## La2NiSb (Amm2)
OFR2 results
volume: 26.8 Å³/atom

## Al$_{4}$BSb$_{5}$ (Imm2)
r²SCAN results
hole mass (harmonic mean over directions): 0.169 m_e

## MoSnO4 (P213), +1.5% biaxial strain in the (001) plane
r²SCAN results
remark: without LO-TO splitting
top optical phonon: 934 cm-1
experiment: MoSnO4 (P213): highest zone-centre phonon = 911 cm⁻¹ (nanostructure, Raman)

## AuBiTe$_{2}$ (R$\bar{3}$m)
GAM results
lowest optical phonon at the zone centre (negative if imaginary): -29.52 cm⁻¹

## Ru3Mo3Al2 (R32)
SCAN results
volume: 14.3 Å³/atom

## SiSSe (Ima2)
r2SCAN+D3(BJ) results
lowest optical phonon at the zone centre (negative if imaginary): 63.87 cm⁻¹

## cotunnite HfO2 (Pnma), -2.4% biaxial strain in the (001) plane
r²SCAN results
remark: without LO-TO splitting
top optical phonon: 720 cm-1
experiment: unstrained HfO2 (P21/c): highest zone-centre phonon = 773 cm⁻¹ (Raman scattering)

## Sc2C (Fd-3m)
MS-PBEl results
density of states within about 0.4 eV of the Fermi level: 0.575 states/eV per atom